Computed values

rVV10 predicts that Ge₄NF₄Cl in Cm has a V/N of 20 Å3/atom. PBEsol gives Mo5Ge3 in I4/mcm a V/N of 15 Å3/atom. PBEsol predicts that Sc4InN5 in R-3m has a V/N of 11 Å3/atom. r2SCAN predicts that the yttrium hafnium titanium oxide Y₂HfTiO₇ in Cm (P = 10 GPa) has a V/N of 12 Å3/atom. LAK predicts that B1 TaC has a V/N of 11 Å3/atom. Experimentally, it has a volume of 11.04 Å³/atom (diffraction). SevenNet-l3i5 (machine-learned potential) predicts that Fe₂Co₄InAl intermetallic in R-3m has a V/N of 13 Å3/atom. rev-vdW-DF2 predicts that the tantalum niobium vanadium silicide TaNbVSi₆ in P2 has a V/N of 14 Å3/atom. PBE predicts that the scandium indium nitride Sc₂InN₃ in I4/mmm has a V/N of 12 Å3/atom. GFN1-xTB (tight binding) predicts that In₇P₅As₂ in R3m (ε_[0001] = +1.2%, uniaxial) has a V/N of 27 Å3/atom. LDA predicts that the bismuth iron oxide BiFeO₃ in P4mm (P = 1 GPa) has a V/N of 12 Å3/atom. In experiments on BiFeO3 (R3c) at ambient pressure, the volume is 12.36 Å³/atom (296 K, diffraction). PBEsol predicts that CrFeNiCu intermetallic in P4mm has a V/N of 11 Å3/atom. WC gives clausthalite (PbSe) a V/N of 28 Å3/atom. In the lab, PbSe (Fm-3m) shows a volume of 28.71 Å³/atom (diffraction). PBEsol predicts that greenockite (CdS) has a V/N of 25 Å3/atom. Measurements on it find a volume of 25.12 Å³/atom (diffraction). r2SCAN predicts that the thorium chromium boride ThCr₂B₆ in Immm (ε_[001] = -3%, uniaxial) has a V/N of 9 Å3/atom. Experiment gives unstrained ThCr2B6 (Immm) a volume of 9.67 Å³/atom (diffraction). CHGNet 0.3.0+D3(BJ) (machine-learned potential) gives the bismuth tantalum telluride BiTaTe₄ in Pmn2₁ ((001) biaxial strain, ε = +0.8%) a V/N of 30 Å3/atom. PBEsol predicts that the nickel silicide NiSi in Pmmn has a V/N of 11 Å3/atom. Experimentally, NiSi (Pnma) has a volume of 12.09 Å³/atom (diffraction). AM05 predicts that B2 LuAu has a V/N of 21 Å3/atom. Experimentally, it has a volume of 21.35 Å³/atom (diffraction). LDA gives the potassium lanthanum titanium oxide KLaTi₂O₆ in P4/mmm (P4/mmm ordered phase, 67% dissimilar pairs) a V/N of 11 Å3/atom. PBEsol gives the gallium aluminum phosphide Ga₂AlP₃ in P3m1 a V/N of 21 Å3/atom. SevenNet-0 (machine-learned potential) gives YHF in F-43m a V/N of 14 Å3/atom. PBEsol gives the iridium gold nitride IrAu₃N in Pm-3m a V/N of 15 Å3/atom. rVV10 gives GeSb₂S₄ in R-3m a V/N of 23 Å3/atom. PW91 predicts that ζ-Fe2N-type W₂C has a V/N of 13 Å3/atom. PBEsol gives A15 Ta₃Sn a V/N of 18 Å3/atom. Experiment gives it a volume of 18.36 Å³/atom (diffraction).